Computed values

Pb6SiS8 in F-43m was studied in hybrid DFT (HSE06), where its theoretical density equals 4.881 g/cc, its mean nearest-neighbour (NN) spacing equals 2.460 Å, its lattice parameter a equals 12.76 Å and its average first-shell bond length around the S site equals 2.503 Å.

Within DFT (r2SCAN), MgNi3O4 in Pm-3n is found to have a theoretical density of 5.961 g/cc, a mean nearest-neighbour (NN) spacing of 1.920 Å, a lattice parameter a of 5.281 Å and an average of the 8 shortest interatomic distances from the Mg site of 2.287 Å.

Within hybrid DFT (HSE06), LaMg2NbO6 in C2/m is found to have a theoretical density of 4.676 g/cc, a mean nearest-neighbour (NN) spacing of 2.006 Å, a lattice parameter a of 10.93 Å, a length of lattice vector b of 5.340 Å, a unit cell dimension c of 5.184 Å and a lattice parameter β (conventional cell) of 117.9 deg.

NbZnI4 in C2/m was studied in r2SCAN+D3(BJ), where its theoretical density equals 5.841 g/cc, its mean nearest-neighbour (NN) spacing equals 2.825 Å, its lattice parameter a equals 14.87 Å, its length of lattice vector b equals 3.843 Å, its unit cell dimension c equals 7.387 Å and its lattice parameter β (conventional cell) equals 116.3 deg.

HfS8TiWZr in P2/m was studied in r2SCAN+rVV10, where its theoretical density equals 5.146 g/cc, its mean nearest-neighbour (NN) spacing equals 2.455 Å, its lattice parameter a equals 6.038 Å, its length of lattice vector b equals 3.473 Å, its unit cell dimension c equals 11.66 Å and its lattice parameter β (conventional cell) equals 90.22 deg.

Au2NiSn in P4/mmm was studied in DFT-PBEsol, where its theoretical density equals 14.46 g/cc, its mean nearest-neighbour (NN) spacing equals 2.809 Å, its lattice parameter a equals 3.973 Å, its unit cell dimension c equals 4.158 Å and its average of the 12 shortest interatomic distances from the Au site equals 2.853 Å.

Within r2SCAN+D3(BJ), fluorite-type SnO2 in Fm-3m is found to have a theoretical density of 7.706 g/cc, a mean nearest-neighbour (NN) spacing of 2.193 Å, a lattice parameter a of 5.064 Å and an average of the 8 shortest interatomic distances from the Sn site of 2.193 Å. As measured, SnO2 (rutile, P42/mnm) has a density of 6.994 g/cm³.

Within DFT (r2SCAN), Cu4GeHg2S8Si in Amm2 is found to have a theoretical density of 5.374 g/cc, a mean nearest-neighbour (NN) spacing of 2.265 Å, a lattice parameter a of 7.764 Å, a length of lattice vector b of 7.766 Å, a unit cell dimension c of 10.38 Å and an average of the 4 shortest interatomic distances from the Hg site of 2.572 Å.

Na2IrBr5 in P4/mmm was studied in DFT (r2SCAN), where its theoretical density equals 4.196 g/cc, its mean nearest-neighbour (NN) spacing equals 2.753 Å, its lattice parameter a equals 7.120 Å, its unit cell dimension c equals 4.979 Å and its average of the 10 shortest interatomic distances from the Na site equals 3.544 Å.

Within DFT (r2SCAN), Pb7Se8Sn in Fm-3m is found to have a theoretical density of 7.816 g/cc, a mean nearest-neighbour (NN) spacing of 3.068 Å, a lattice parameter a of 12.32 Å and an average of the 6 shortest interatomic distances from the Se site of 3.080 Å.

As5Ta4 in I4/m was studied in DFT (r2SCAN), where its theoretical density equals 10.82 g/cc, its mean nearest-neighbour (NN) spacing equals 2.583 Å, its lattice parameter a equals 8.151 Å, its unit cell dimension c equals 5.072 Å and its average first-shell bond length around the As site equals 2.631 Å.

Within DFT (r2SCAN), NbVRu3Pb2 in R3m is found to have a theoretical density of 11.60 g/cc, a mean nearest-neighbour (NN) spacing of 2.683 Å, a lattice parameter a of 4.446 Å, a unit cell dimension c of 21.61 Å and an average first-shell bond length around the Pb site of 2.939 Å.

L12 Co3Pt (biaxial ε∥ = -1.6%, (110) plane) was studied in DFT-PBEsol, where its theoretical density equals 13.46 g/cc, its mean nearest-neighbour (NN) spacing equals 2.508 Å, its shortest Pt–neighbor distance in the first coordination shell equals 2.508 Å, its longest Pt–X distance (X = first-shell neighbor) equals 2.578 Å and its (110) out-of-plane strain equals 1.158 %.

Within DFT (r2SCAN), Ca2GeMg2Si in Pmc21 is found to have a theoretical density of 2.769 g/cc, a mean nearest-neighbour (NN) spacing of 2.856 Å, a lattice parameter a of 4.439 Å, a length of lattice vector b of 8.283 Å, a unit cell dimension c of 7.486 Å and an average of the 16 shortest interatomic distances from the Ca site of 3.470 Å.

Within DFT (r2SCAN), Sn7SSe5Te in R3m is found to have a theoretical density of 5.984 g/cc, a mean nearest-neighbour (NN) spacing of 2.995 Å, a lattice parameter a of 4.272 Å, a unit cell dimension c of 72.97 Å and an average of the 6 shortest interatomic distances from the Sn site of 3.018 Å.

Within DFT (r2SCAN), ZrScRu7 in Cm is found to have a theoretical density of 9.826 g/cc, a mean nearest-neighbour (NN) spacing of 2.567 Å, a lattice parameter a of 5.066 Å, a length of lattice vector b of 8.785 Å, a unit cell dimension c of 6.612 Å and a lattice parameter β (conventional cell) of 104.3 deg.

Ge2NbSi4Ta2 in Fmm2 was studied in DFT (r2SCAN), where its theoretical density equals 8.709 g/cc, its mean nearest-neighbour (NN) spacing equals 2.688 Å, its lattice parameter a equals 4.685 Å, its length of lattice vector b equals 8.256 Å, its unit cell dimension c equals 14.05 Å and its average of the 10 shortest interatomic distances from the Ta site equals 2.725 Å.

Within DFT (r2SCAN), P2Pt2Y in P4/nmm is found to have a theoretical density of 10.50 g/cc, a mean nearest-neighbour (NN) spacing of 2.539 Å, a lattice parameter a of 4.286 Å, a unit cell dimension c of 9.316 Å and an average first-shell bond length around the Pt site of 2.426 Å.

Within hybrid DFT (HSE06), C2CuNa in P4/mmm is found to have a theoretical density of 2.584 g/cc, a mean nearest-neighbour (NN) spacing of 1.772 Å, a lattice parameter a of 3.785 Å, a unit cell dimension c of 4.959 Å and an average of the 8 shortest interatomic distances from the Na site of 2.747 Å. In experiments on it, a = 3.766 Å (X-ray powder diffraction).

Within hybrid DFT (HSE06), HgK2SSe3Si in Cm is found to have a theoretical density of 4.158 g/cc, a mean nearest-neighbour (NN) spacing of 2.516 Å, a lattice parameter a of 7.943 Å, a length of lattice vector b of 8.195 Å, a unit cell dimension c of 7.362 Å and a lattice parameter β (conventional cell) of 106.3 deg.

AuCs4H3 in Fmmm (ordered variant in Fmmm) was studied in hybrid DFT (HSE06), where its theoretical density equals 3.975 g/cc, its mean nearest-neighbour (NN) spacing equals 3.274 Å, its lattice parameter a equals 9.610 Å, its length of lattice vector b equals 13.41 Å and its unit cell dimension c equals 18.97 Å.

Cs2CuF6Rh in Fm-3m was studied in hybrid DFT (HSE06), where its theoretical density equals 5.548 g/cc, its mean nearest-neighbour (NN) spacing equals 2.254 Å, its lattice parameter a equals 8.680 Å and its average of the 6 shortest interatomic distances from the Cu site equals 2.331 Å.

wolframite-type iron(II) tungstate was studied in DFT (r2SCAN), where its theoretical density equals 7.646 g/cc, its mean nearest-neighbour (NN) spacing equals 1.894 Å, its lattice parameter a equals 4.679 Å, its length of lattice vector b equals 5.686 Å, its unit cell dimension c equals 4.958 Å and its lattice parameter β (conventional cell) equals 90.19 deg. Experiment gives FeWO4 (P2/c) a density of 7.51 g/cm³ (ferberite, natural mineral) and a = 4.725, b = 5.696, c = 4.95 Å (neutron powder diffraction, on the paper's own axes).

Within DFT-PBEsol, Au3Hf5 in P4/mmm is found to have a theoretical density of 15.73 g/cc, a mean nearest-neighbour (NN) spacing of 2.923 Å, a lattice parameter a of 3.208 Å, a unit cell dimension c of 15.22 Å and an average first-shell bond length around the Hf site of 3.119 Å.

cesium hexafluororhenate(IV) (Cs2ReF6) in P-3m1 was studied in DFT (r2SCAN), where its theoretical density equals 5.540 g/cc, its mean nearest-neighbour (NN) spacing equals 2.228 Å, its lattice parameter a equals 6.297 Å, its unit cell dimension c equals 4.940 Å and its average of the 6 shortest interatomic distances from the Re site equals 1.976 Å. Experiment gives Cs2ReF6 (P-3m1) a = 6.268 Å (single crystal, 100 K, single-crystal X-ray diffraction).

Within DFT-PBEsol, AlCoPtTi in F-43m (uniaxially strained by +2.4% along [001]) is found to have a theoretical density of 10.07 g/cc, a mean nearest-neighbour (NN) spacing of 2.602 Å, a shortest Ti–neighbor distance in the first coordination shell of 2.602 Å, a longest Ti–X distance (X = first-shell neighbor) of 2.602 Å and an avg. transverse strain εT of -1.401 %.

Cd4S2SeTe in I-42m was studied in hybrid DFT (HSE06), where its theoretical density equals 5.225 g/cc, its mean nearest-neighbour (NN) spacing equals 2.608 Å, its lattice parameter a equals 6.123 Å and its unit cell dimension c equals 24.43 Å.

Within DFT (r2SCAN), AsAu2Rb in Cmcm is found to have a theoretical density of 7.434 g/cc, a mean nearest-neighbour (NN) spacing of 2.723 Å, a lattice parameter a of 4.747 Å, a length of lattice vector b of 14.16 Å, a unit cell dimension c of 7.368 Å and an average of the 16 shortest interatomic distances from the Rb site of 3.932 Å.

Nb2O7Pb2 in C2/m was studied in hybrid DFT (HSE06), where its theoretical density equals 5.934 g/cc, its mean nearest-neighbour (NN) spacing equals 1.962 Å, its lattice parameter a equals 6.769 Å, its length of lattice vector b equals 10.37 Å, its unit cell dimension c equals 5.814 Å and its lattice parameter β (conventional cell) equals 102.4 deg.

B3FMg5O9 in Cm was studied in DFT (r2SCAN), where its theoretical density equals 3.020 g/cc, its mean nearest-neighbour (NN) spacing equals 1.583 Å, its lattice parameter a equals 7.473 Å, its length of lattice vector b equals 15.48 Å, its unit cell dimension c equals 3.051 Å and its lattice parameter β (conventional cell) equals 99.14 deg. As measured, B3FMg5O9 (Pna21) has a density of 3.12 g/cm³.

Al3B3N5Sb in Cm was studied in r2SCAN+D3(BJ), where its theoretical density equals 2.895 g/cc, its mean nearest-neighbour (NN) spacing equals 1.645 Å, its lattice parameter a equals 14.99 Å, its length of lattice vector b equals 2.854 Å, its unit cell dimension c equals 10.62 Å and its lattice parameter β (conventional cell) equals 129.6 deg.

Within r2SCAN+D3(BJ), C6N4 in P-43m is found to have a theoretical density of 3.311 g/cc, a mean nearest-neighbour (NN) spacing of 1.424 Å, a lattice parameter a of 5.046 Å and a shortest interatomic distance involving C of 1.420 Å.